First-principles data

When Si2Te3 in P-31m (shear strain of +2.25% between the [1-100] and [11-20] directions) is calculated with rev-vdW-DF2, the calculated energy gap is 0.00 eV. Experiment gives unstrained Si2Te3 (P-31c) a band gap of 2.2 eV.
When HfTaW4 in C2/m is calculated with r2SCAN, the near-Fermi-level density of states (DOS, window half-width ≈ 0.2 eV) is 0.599 states/eV per atom.
When CuPN2 in I-42d is calculated with HSE06, the lattice constant a is 4.483 Å, the lattice constant c is 7.622 Å, the density ρ is 5.313 g/cc, the nearest-neighbor distance averaged over all atoms is 1.757 Å, the shortest center-to-vertex distance in the Cu coordination polyhedron is 2.117 Å and the d_max from Cu to its first coordination shell is 2.117 Å. In experiments on CuPN2 (I-42d), a = 4.503, c = 7.616 Å (powder X-ray diffraction).
When Mn2O6TiZn in R3 (biaxial ε_∥ = +1.5%, (0001) plane) is calculated with revPBE0, the net magnetic moment μ is 0.20 μB/atom.
We ran r2SCAN on Al3NiY3Zn2 in P-62m (+2% strain along [0001], no Poisson relaxation) and found that its near-Fermi-level density of states (DOS, window half-width ≈ 0.2 eV) is 0.628 states/eV per atom, its strain energy per atom is 2.461 meV per atom and its uniaxial stress (tension positive) is 2.123 GPa.
We ran r2SCAN+rVV10 on H4GeNCl3 in R3 and found that its density ρ is 2.126 g/cc, its nearest-neighbor distance averaged over all atoms is 1.607 Å, its lattice constant a is 7.076 Å, its lattice constant c is 10.65 Å and its ⟨d⟩ from the Ge site to its 3 NNs is 2.364 Å.
When α-NbPd3 is calculated with TPSS, the calculated energy gap is 0.00 eV.
We ran MACE-MPA-0 (machine-learned potential) on Cu4NiCd in P4/mmm (remark: doubtful: it relaxed to a cell whose proportions differ from the given one's by over 8%) and found that its E_f is 0.05 eV/atom.